First-principles data

formula  symmetry  case  theory  remark  result  measured
Sc2Te3 (scandium telluride)  P2_1/m, No. 11  -  PBEsol  -  compression modulus 35 GPa  -
Ir4Bi4TeSe3  R3, No. 146  -  HISS  -  frequency of the lowest Γ-point optical mode (negative values denote imaginary frequencies) 86.17 cm-1  -
Na2N2C2SO  Pm, No. 6  -  DD-r2SCANH  -  calculated lowest direct band-gap energy E_dir 7.357 eV  -
MgZn5S2Se4  Cm  -1.5% uniaxial strain along [001], other dimensions held  r2SCAN  -  mean nearest-neighbour (NN) spacing 2.389 Å; shortest center-to-vertex distance in the Se coordination polyhedron 2.428 Å; longest Se bond length in the first coordination shell 2.548 Å  -
NbAu intermetallic  Cmme, No. 67  -  r2SCAN+SOC  -  E_form -0.16 eV atom⁻¹  -
Ru2FePd5  I4/mmm  -  r2SCAN  not the ground state  calculated energy band gap 0.00 eV  -
YSc5N6 (yttrium scandium nitride)  P-3m1, No. 164  -  PET-MAD-S 1.6 (machine-learned potential)  -  volume 11.8 A^3/atom  -
MgFeO4 (magnesium iron oxide)  Pnc2, No. 30  -  HSE06  -  volume 9.9 A^3/atom  -
CaZnAl2  R-3m  -  PBEsol  -  volume 21.4 A^3/atom  -
Li4OBrI  I4mm, No. 107  -  TASK  -  directionally averaged hole effective mass (harmonic mean) 2.402 mₑ  -
V4I3Br5  Cm, No. 8  -  MACE-MPA-0+D3(BJ) (machine-learned potential)  not the ground state  compression modulus 14 GPa  -
VW3 intermetallic  Fm-3m, No. 225  -  r2SCAN  -  E_form -0.09 eV atom⁻¹  -
Ti3Zn2Cd  Cmmm  -  optPBE-vdW  -  electronic density of states near the Fermi level (within about 0.4 eV) 0.984 states/eV per atom; spin polarisation of the electronic states near the Fermi level -11.51 %; largest local magnetic moment (spin contribution) 0.529 μ_B  -
NbVRuC (niobium vanadium ruthenium carbide)  P-6m2, No. 187  -  r2SCAN  -  volume 12.6 A^3/atom  -
HfRuIrGa intermetallic  F-43m, No. 216  -  PET-OMAD-S (machine-learned potential)  -  compression modulus 219 GPa  -
ScCo2Sn  Fm-3m  at 20 GPa  optB88-vdW+SOC  -  magnetic moment per atom 0.25 μ_B/atom  ScCo2Sn (Fm-3m) at ambient pressure: saturation moment per atom 0.255 μB (at 4.2 or 5 K)
MoCu4 intermetallic  I4/m, No. 87  -  vdW-DF2  -  E_form 0.30 eV atom⁻¹  -
MnWO4 (manganese tungsten oxide)  P-1, No. 2  on the lattice of CuWO4  MACE-MPA-0 (machine-learned potential)  -  frequency of the lowest Γ-point optical mode (negative values denote imaginary frequencies) 93.23 cm-1  -
InMnGaF6 (indium manganese gallium fluoride)  P312, No. 149  -3% biaxial strain in the (0001) plane  PBEsol+DMFT  -  calculated energy band gap 4.19 eV  -
TiGaB (titanium gallium boride)  P-6m2, No. 187  +1% biaxial strain in the (0001) plane, other dimensions held  LDA  -  frequency of the lowest Γ-point optical mode (negative values denote imaginary frequencies) 122.0 cm-1  -
rock-salt ZrC  -  -  PBEsol  -  volume 12.7 A^3/atom  volume 12.98 Å³/atom (298 K, diffraction)
Ti3Co intermetallic  Immm, No. 71  +4.5% shear strain between [100] and [001]  PBEsol  without LO-TO splitting  highest-frequency Γ mode without LO–TO splitting 313 cm-1  -
Ca2ZnO2ClBr  I4mm, No. 107  -  GAM  without LO-TO splitting  highest-frequency Γ mode without LO–TO splitting 583 cm-1  -
VPtAl2  P4/mmm  -  r2SCAN-L  -  electronic density of states near the Fermi level (within about 0.2 eV) 0.622 states/eV per atom; mean carrier speed at the Fermi energy 3.571 10⁵ m/s  -
Mg2Al2S2Se3  P-3m1, No. 164  -1.5% uniaxial strain along [1-100]  rVV10  without LO-TO splitting  highest-frequency Γ mode without LO–TO splitting 547 cm-1  -
ScSnTe (scandium tin telluride)  P4/nmm, No. 129  -  r2SCAN-L  -  volume 25.3 A^3/atom  -
ZrTiSe4 (zirconium titanium selenide)  P2/m, No. 10  -3% uniaxial strain along [010]  HSE06+D3(BJ)  -  volume 21.6 A^3/atom  unstrained ZrTiSe4 (P2/m): volume 23.13 Å³/atom (diffraction)
CdSiBr6  R-3  -  r2SCAN  -  E_form -0.84 eV atom⁻¹  -
K2Cd2SSe2  C2/m, No. 12  -  PBEsol  -  Hill-averaged shear modulus GH 8.11 GPa; Young's modulus (Voigt–Reuss–Hill average) 21.56 GPa; νH 0.329; longitudinal acoustic velocity (polycrystalline average) 2.811 km/s; transverse elastic wave velocity in the polycrystal 1.419 km/s  -
hexagonal Sb2Te  -  +1.5% biaxial strain in the (10-10) plane  HSE06+D3(BJ)  -  electronic density of states near the Fermi level (within about 0.2 eV) 0.065 states/eV per atom; E_strain 2.770 meV per atom; direction-averaged in-plane stress σip (positive for tension) 1.026 GPa  -
CoSr2I6 (cobalt strontium iodide)  C2/m, No. 12  -  SCAN+rVV10  -  magnetic moment per atom 0.33 μ_B/atom  -
In2Ga2AlAs5 (indium gallium aluminum arsenide)  Imm2, No. 44  -  PBEsol  -  compression modulus 64 GPa  -